First-principles data

compound, space group, functional, result, expt.
full-Heusler Co2MnAl, -, PBE, energy of formation -0.34 eV/atom, "Co2MnAl (alloy, Pm-3m): formation enthalpy -110.4 kJ/mol (298 K, high-temperature direct synthesis calorimetry)"
N2 Ta1 Zr1, "P63/mmc, #194", r2SCAN, energy of formation -1.51 eV/atom, -
Au4 P2 S6, "C2, #5", optB86b-vdW, density 6.86 g/cm³; energy above competing phases 43 meV/atom, -
Cu1 N1 Sr1, "Pnma, #62", r2SCAN, energy of formation -0.55 eV/atom, -